DFT results

When CrPt<sub>3</sub>As<sub>2</sub> in Ibam is calculated with PBEsol (remark: not the ground state; without LO-TO splitting), the top optical phonon is 320 cm⁻¹.
When MoPd<sub>3</sub> in R-3m is calculated with r²SCAN+rVV10, the density of states within about 0.2 eV of the Fermi level is 1.021 states/eV per atom and the mean Fermi velocity is 3.847 10⁵ m/s.
We ran HSE06 on Gd<sub>3</sub>Se<sub>2</sub>F<sub>4</sub> in I4/mmm and found that its net moment is 2.40 μB per atom.
We ran TPSS on ordered SrRhGe<sub>0.5</sub>Si<sub>0.5</sub> in P4mm and found that its volume is 23.7 Å³ per atom.
When NaB<sub>6</sub>C in Amm2 is calculated with MACE-MPA-0 (machine-learned potential), the volume is 8.0 Å³ per atom.
We ran r2SCAN on K<sub>2</sub>CaMn<sub>2</sub>Te<sub>4</sub> in Cm and found that its largest spin moment on one atom is 4.289 μB.
We ran r2SCAN on Sc3PtCu2 in P4/mmm and found that its elastic constant C33 is 161.8 GPa, its elastic constant C44 is 50.48 GPa, its Poisson's ratio (Hill average) is 0.309, its longitudinal speed of sound in a polycrystal is 4.877 km/s, its transverse speed of sound in a polycrystal is 2.563 km/s and its elastic Debye temperature is 330.4 K.
We ran r2SCAN on BaAl2TiO6 in R-3 and found that its density is 4.128 g/cm³, its mean distance to the nearest neighbour is 1.967 Å, its lattice constant a is 4.981 Å, its lattice constant c is 18.82 Å and its mean distance from the Ti site to its 6 nearest neighbours is 1.969 Å.
When CsRbNaYCl<sub>6</sub> in F-43m (-1.6% biaxial strain in the (001) plane) is calculated with LDA (remark: doubtful), the hole mass (harmonic mean over directions) is 1.591 m_e.
When krypton (Kr) in Fm-3m is calculated with HSE06+D3, the lattice constant a is 6.021 Å, the density is 2.550 g/cm³, the mean distance to the nearest neighbour is 4.258 Å, the shortest distance from Kr to its first shell of neighbours is 4.258 Å and the longest distance from Kr to its first shell of neighbours is 4.258 Å. When it is measured, a = 5.721 Å (fcc). When Kr (solid, Fm-3m) is measured, the density is 2.801 g/cm³ (115.76 K, solid at melting point).
We ran r2SCAN on Ti<sub>2</sub>MnRh<sub>2</sub>PdGa<sub>2</sub> in P-4m2 and found that its elastic constant C33 is 265.0 GPa, its elastic constant C44 is 111.8 GPa, its Poisson's ratio (Hill average) is 0.318, its longitudinal speed of sound in a polycrystal is 5.909 km/s, its transverse speed of sound in a polycrystal is 3.053 km/s and its elastic Debye temperature is 424.5 K.
We ran PBE0@PBE on Y2HfO5 in Cmcm (+2.4% biaxial strain in the (001) plane) and found that its calculated band gap is 6.43 eV.
We ran HSE06 on TiRh<sub>4</sub>Zn<sub>2</sub>Ge in P4/mmm (-1% biaxial strain in the (001) plane) and found that its volume is 13.4 Å³ per atom.
When ordered Li<sub>2</sub>Si<sub>0.5</sub>Ge<sub>0.5</sub>S<sub>3</sub> in P1 is calculated with MS2 (remark: doubtful: it includes the strain energy of another functional's geometry), the energy of formation is -1.09 eV per atom.
We ran PBEsol on strontium orthovanadate (Sr<sub>3</sub>V<sub>2</sub>O<sub>8</sub>) in C2 (-1.6% biaxial strain in the (001) plane) and found that its calculated smallest direct gap is 3.770 eV. Experimentally, unstrained Sr3V2O8 (rhombohedral, R-3m) has an optical gap of 3.85 eV (fundamental absorption boundary, optical absorption).
When Nd3Pt2In3 in P-62m is calculated with PBEsol+SOC (remark: doubtful), the density of states within about 0.2 eV of the Fermi level is 2.159 states/eV per atom.
We ran SevenNet-0 (machine-learned potential) on Ir3RuSe8 in R-3 and found that its elastic constant C44 is 27.01 GPa, its Poisson's ratio (Hill average) is 0.403, its longitudinal speed of sound in a polycrystal is 4.117 km/s, its transverse speed of sound in a polycrystal is 1.660 km/s and its elastic Debye temperature is 210.6 K.
When SnZn<sub>5</sub>Se<sub>2</sub>Te<sub>4</sub> in P3m1 is calculated with PET-MAD-S 1.6 (machine-learned potential) (remark: without LO-TO splitting), the top optical phonon is 206 cm⁻¹.
When BaVAsO<sub>6</sub> in P312 is calculated with PET-MAD-S 1.6 (machine-learned potential), the lowest optical phonon at the zone centre (negative if imaginary) is 48.55 cm⁻¹.
When S in P21/c (-1% biaxial strain in the (010) plane) is calculated with PET-OMAD-S+D3(BJ) (machine-learned potential) (remark: doubtful: it relaxed to a cell whose proportions differ from the given one's by over 8%), the energy relative to the unstrained cell is 0.320 meV/atom and the mean in-plane stress, positive in tension is -0.257 GPa.
We ran HSE06 on PtSnSe3 in C2/m and found that its calculated band gap is 1.58 eV.
We ran HSE06 on W2ZrPd4Ge2Si2 in Immm and found that its density of states within about 0.4 eV of the Fermi level is 0.419 states/eV per atom.
When Ba<sub>2</sub>GeSe<sub>4</sub> in P2<sub>1</sub>/m (+2% biaxial strain in the (100) plane) is calculated with PET-OMAD-S (machine-learned potential), the volume is 30.5 Å³ per atom. Experimentally, unstrained Ba2GeSe4 (P21/m) has a volume of 30.72 Å³/atom (diffraction).
We ran PBEsol on SrMnGe in P4/nmm and found that its energy of formation is -0.30 eV per atom.